1. NaAgTe (space group Cmme): HSE06 calculated smallest direct gap 2.937 eV
2. LaYAuZn (space group P4mm): PBEsol density of states within about 0.2 eV of the Fermi level 0.868 states/eV per atom, mean Fermi velocity 3.079 10⁵ m/s, shear modulus (Hill average) 28.57 GPa, Young's modulus (Hill average) 75.51 GPa, elastic constant C11 98.34 GPa, elastic constant C12 59.51 GPa
3. Zr2Cd (space group #194): MACE-MPA-0 (machine-learned potential) energy of formation -0.05 eV per atom
4. NbCo2Ti (space group #225): HSE06 calculated band gap 0.00 eV
5. AlVO4 (space group #63): PBEsol+U hole mass (harmonic mean over directions) 1.875 m_e
6. Cu3BiS4 (space group #121): r2SCAN density of states within about 0.2 eV of the Fermi level 0.610 states/eV per atom
7. Sc2NiTl (space group #123): HSE06 density of states within about 0.2 eV of the Fermi level 0.339 states/eV per atom, mean Fermi velocity 7.013 10⁵ m/s, shear modulus (Hill average) 41.40 GPa, Young's modulus (Hill average) 107.0 GPa, elastic constant C11 148.4 GPa, elastic constant C12 58.32 GPa
8. MgTlO6Br (space group #149): HSE06 (remark: without LO-TO splitting) top optical phonon 697 cm⁻¹
9. ZrSe2I2 (space group #12): MACE-MPA-0+D3(BJ) (machine-learned potential) volume 31.2 Å³ per atom
10. MgLa2SiO6 (space group #148): PBEsol volume 10.9 Å³ per atom
11. KAlO2 (space group #122): HSE06+BSE binding energy of the lowest direct exciton 0.784 eV, refractive index at 589 nm with excitons 1.711 [measured: KAlO2 (cubic, Fd-3m): refractive index = 1.603 (single crystal, at 589 nm)]
12. CdSnSe2 (space group P4/mmm): BEEF-vdW lowest optical phonon at the zone centre (negative if imaginary) 19.53 cm⁻¹
13. Zr2AlC (space group #166): PBEsol density of states within about 0.2 eV of the Fermi level 0.358 states/eV per atom, mean Fermi velocity 4.570 10⁵ m/s, Drude plasma energy (mean over directions) 3.849 eV, Drude plasma energy (in the basal plane) 4.422 eV, Drude plasma energy (along c) 2.307 eV, resistivity times mean free path, ρλ (mean over directions) 18.29 10⁻¹⁶ Ω m²
14. TaIrGe (space group F-43m), on the lattice of TaIrSi: HSE06 calculated smallest direct gap 2.473 eV
15. In4Te3 (space group #166): PBEsol lowest optical phonon at the zone centre (negative if imaginary) 47.44 cm⁻¹
16. YVS4 (space group I41/a): PBEsol+U volume 21.0 Å³ per atom
17. TaNb3Se2 (space group P4mm), -1.5% biaxial strain in the (001) plane: vdW-DF-cx calculated band gap 0.00 eV
18. Ca4Bi2O (space group I4/mmm), +4.5% shear strain between [100] and [001]: r2SCAN (remark: doubtful: two programs disagree under PBEsol) mean electronic relative permittivity 8.739, long-wavelength refractive index (mean over directions) 2.956
19. InGaAl2P4 (space group #156): HSE06 calculated band gap 1.97 eV
20. InTiPt6 (space group P4/mmm): r2SCAN volume 15.6 Å³ per atom
21. RbKAu2Se2 (space group Amm2): TASK calculated band gap 3.17 eV
22. CaIn2O4 (space group Cmcm), +1% biaxial strain in the (100) plane: r2SCAN+D4 energy relative to the unstrained cell 2.584 meV/atom, mean in-plane stress, positive in tension 3.260 GPa
23. B3 MgTe, +2% uniaxial strain parallel to [001]: HSE12 calculated smallest direct gap 3.468 eV [measured: unstrained MgTe (F-43m): band gap = 3.6 eV]
24. Cs2MgPbSe3S (space group #8): PBEsol bulk modulus 21 GPa
25. Pd5Au (space group P4/mmm): optB88-vdW (remark: doubtful) density of states within about 0.2 eV of the Fermi level 1.800 states/eV per atom
26. TiMo2Si2C5 (space group P3m1): AM05 volume 11.7 Å³ per atom
27. Ta4AlSi (space group #97): HSE06 density of states within about 0.4 eV of the Fermi level 0.453 states/eV per atom
28. LaY3 (space group #187), at the lattice parameters of LaSc3: r2SCAN resistivity times mean free path, ρλ (in the basal plane) 14.79 10⁻¹⁶ Ω m², resistivity times mean free path, ρλ (along c) 9.850 10⁻¹⁶ Ω m²
29. AuAgCu2 (space group #139): PET-MAD-S 1.6 (machine-learned potential) (remark: without LO-TO splitting) top optical phonon 194 cm⁻¹
30. VSi2 (space group #70): r2SCAN lowest optical phonon at the zone centre (negative if imaginary) 208.2 cm⁻¹
31. LaLuY2O6 (space group #6): PET-OMAD-S (machine-learned potential) (remark: doubtful: it relaxed to a cell whose proportions differ from the given one's by over 8%) volume 14.1 Å³ per atom
32. Be4ZnSe5 (space group #160): PBEsol (remark: doubtful) lattice thermal conductivity along the c axis at 300 K 15.30 W/(m K)